* CNH₆F in R3m: HSE06+D3 average volume per atom 8.2 Å³/atom
* ordered Ga₀.₆In₀.₄Bi in I4̄m2: PBEsol average volume per atom 34.2 Å³/atom
* ordered In₀.₅Al₀.₂₅Ga₀.₂₅P₀.₅Sb₀.₅ in Pm: r2SCAN average volume per atom 27.2 Å³/atom
* NbMoSi₂ in P3m1: HSE12s average volume per atom 15.2 Å³/atom
* Y2MnRe3Al4C2 in Fmmm: PBEsol average volume per atom 15.3 Å³/atom
* MgPt₆Ga in P4/mmm: HSE06 average volume per atom 14.9 Å³/atom
* Cd3HgSb4As3P in R3m: SOGGA average volume per atom 23.4 Å³/atom
* GeO2 in Ibam: vdW-DF-cx average volume per atom 14.6 Å³/atom; vs experiment: GeO2 (P42/mnm): volume = 9.20 Å³/atom (diffraction)
* Ni₃FeAl₄ in P4/mmm: r2SCAN average volume per atom 11.7 Å³/atom
* ordered Mg₀.₂₅Cd₁.₇₅C in P4̄3m: HSE06 average volume per atom 16.0 Å³/atom
* Ti₇NbC₄ in R3m: r2SCAN average volume per atom 13.5 Å³/atom
* ZnSbAs2 in Cm: PBEsol average volume per atom 21.7 Å³/atom